First-principles data

## yttrium gallium garnet (Y₃Ga₅O₁₂)
GGA-PBEsol results
V/N: 11.5 A^3/atom
lab value: volume = 11.55 Å³/atom (diffraction)